Formula, Space group, System, Functional, Remark, Top optical phonon [cm-1], experiment
tetragonal Au₂SbCuIn₂, P4̄m2, -, DFT-PBEsol, without LO-TO splitting, 159, -
orthorhombic Al₃PAs₂, Imm2, at 4 GPa, DFT (r2SCAN), without LO-TO splitting, 449, -
ScHf3Nb2, P-62m, -, DFT-PBEsol, without LO-TO splitting, 201, -
TaPt, Pmma, -, DFT (r2SCAN), without LO-TO splitting, 176, -
tetragonal LaPdMnGe₂, I4̄m2, -, DFT-PBEsol, without LO-TO splitting, 233, -
rhombohedral ordered Sn₀.₁Ge₀.₂Si₀.₇, R3m, -, DFT-PBEsol, without LO-TO splitting, 484, -
orthorhombic ordered Cd₀.₇₅Hg₀.₂₅S, Cmmm, on the lattice of Mg3HgS4, PET-OMat-S (machine-learned potential), without LO-TO splitting, 305, -
post-perovskite magnesium metasilicate, -, -, r2SCAN+D4, without LO-TO splitting, 835, "MgSiO3 (R-3): highest zone-centre phonon 802 cm⁻¹ (powder, 293 K, Raman spectroscopy)"
Fe2Co, I4/mmm, at 16 GPa, DFT (r2SCAN), without LO-TO splitting, 364, -
hexagonal Ta₂Zr₂MoP₅, P6̄m2, -, DFT-PBEsol, without LO-TO splitting, 408, -
tetragonal ordered LiCl₀.₅I₀.₅, I4̄2d, -1.5% biaxial strain in the (001) plane, DFT (r2SCAN), without LO-TO splitting, 389, -
trigonal InGeCrF₆, P3, "+1.5% uniaxial strain along [11-20], other dimensions held", rVV10, without LO-TO splitting, 532, -
trigonal Na₃In₃SeS₅, P31m, -, DFT (r2SCAN), without LO-TO splitting, 283, -
hexagonal tin monoxide, P6₃mc, -, vdW-DF2, without LO-TO splitting, 490, -
rhombohedral AgAl₄, R3̄m, -2% uniaxial strain along [11-20], DFT-PBEsol, without LO-TO splitting, 325, -
monoclinic HfTeSe, C2/m, at 6 GPa, rVV10, without LO-TO splitting, 211, -